Calculated properties

G0W0 from PBE run on RbPb2Cl5 [P21/c], on the r2SCAN+rVV10 structure finished: calculated smallest valence-to-conduction band separation at the same k-point = 5.48 eV; vs lab value: band gap = 4.83 eV (monoclinic)
G0W0 from HSE06 run on greenockite (CdS), using the r2SCAN-rVV10 relaxed structure finished: calculated smallest valence-to-conduction band separation at the same k-point = 2.75 eV; vs lab value: band gap = 2.4 eV (bulk)
G0W0 from r2SCAN run on wolframite-type WMgO4, at the r2SCAN geometry finished: calculated smallest valence-to-conduction band separation at the same k-point = 5.52 eV; vs lab value: band gap = 4.06 eV (wolframite, direct, optical absorption)
HSE06 with spin-orbit coupling run on ZrCuRbS3 [Cmcm, No. 63], at the r2SCAN geometry finished: calculated smallest valence-to-conduction band separation at the same k-point = 1.50 eV; vs lab value: band gap = 1.44 eV (diffuse reflectance)
PBE+D3 run on Na3WO4Cl [P4/nmm] (remark: D3 may have made this false) finished: calculated smallest valence-to-conduction band separation at the same k-point = 4.72 eV
HISS run on tetragonal AuCsCl3 perovskite, using the r2SCAN-rVV10 relaxed structure finished: calculated smallest valence-to-conduction band separation at the same k-point = 1.29 eV
r2SCAN0 run on chalcopyrite CdGeAs2, using the r2SCAN-rVV10 relaxed structure finished: calculated smallest valence-to-conduction band separation at the same k-point = 1.30 eV; vs lab value: band gap = 0.55 eV (chalcopyrite)
RPBE run on double perovskite NbInCa2O6 finished: calculated smallest valence-to-conduction band separation at the same k-point = 3.47 eV
PBE0 run on Mo4Y2O15 [P21/c, No. 14], at the r2SCAN geometry finished: calculated smallest valence-to-conduction band separation at the same k-point = 5.63 eV
HSE06 run on CuBaSeF [P4/nmm, No. 129] finished: calculated smallest valence-to-conduction band separation at the same k-point = 2.61 eV; vs lab value: band gap = 3.0 eV (P4/nmm, 298 K, bulk, undoped)
r2SCANh run on rhombohedral CsGeBr3, using the r2SCAN-rVV10 relaxed structure finished: calculated smallest valence-to-conduction band separation at the same k-point = 1.64 eV
HLE17 run on UO2 [Fm-3m, No. 225], geometry: r2SCAN+U finished: calculated smallest valence-to-conduction band separation at the same k-point = 0.47 eV; vs lab value: band gap = 2.1 eV (fluorite (cubic), single crystal, spectroscopic ellipsometry)
HSE06 run on K2Ce(PO4)2 [I41/amd], on the r2SCAN structure finished: calculated smallest valence-to-conduction band separation at the same k-point = 3.16 eV; vs lab value: K2Ce(PO4)2 (P21/c): band gap = 2.46 eV (optical absorption)
r2SCANh run on sinoite (Si2ON2) finished: calculated smallest valence-to-conduction band separation at the same k-point = 6.44 eV
HSEsol run on GaBr3 [P21/c] finished: calculated smallest valence-to-conduction band separation at the same k-point = 4.63 eV
r2SCAN with spin-orbit coupling run on B2 CsCl, using the r2SCAN-rVV10 relaxed structure finished: calculated smallest valence-to-conduction band separation at the same k-point = 5.81 eV; vs lab value: band gap = 8.4 eV (approximate, exciton absorption not clearly separated, optical absorption)
MS2 run on Cs3Bi2I6Cl3 [P-3m1] finished: calculated smallest valence-to-conduction band separation at the same k-point = 2.30 eV; vs lab value: optical gap = 2.07 eV
DD-r2SCANH with spin-orbit coupling run on Ga4Pb4GeS12 [P-421c, No. 114], at the r2SCAN geometry finished: calculated smallest valence-to-conduction band separation at the same k-point = 3.24 eV; vs lab value: band gap = 2.35 eV (tetragonal, approximate)
CAM-B3LYP run on PdSe [P42/mbc, No. 135], at the r2SCAN geometry finished: calculated smallest valence-to-conduction band separation at the same k-point = 3.41 eV
G0W0 from r2SCAN run on SnGeS3 [P21/c, No. 14], using the r2SCAN-rVV10 relaxed structure finished: calculated smallest valence-to-conduction band separation at the same k-point = 2.72 eV; vs lab value: band gap = 2.23 eV
AM05 run on V2Ba3O8 [R-3m, No. 166] finished: calculated smallest valence-to-conduction band separation at the same k-point = 3.93 eV; vs lab value: band gap = 3.8 eV (powder, diffuse reflectance)
HISS run on Cs2TeI6 [Fm-3m, No. 225], using the r2SCAN-rVV10 relaxed structure finished: calculated smallest valence-to-conduction band separation at the same k-point = 2.26 eV
evGW0 run on antifluorite K2Se, using the r2SCAN-rVV10 relaxed structure finished: calculated smallest valence-to-conduction band separation at the same k-point = 4.46 eV
r2SCANh run on SrZrO3 [Pnma], on the r2SCAN structure finished: calculated smallest valence-to-conduction band separation at the same k-point = 5.17 eV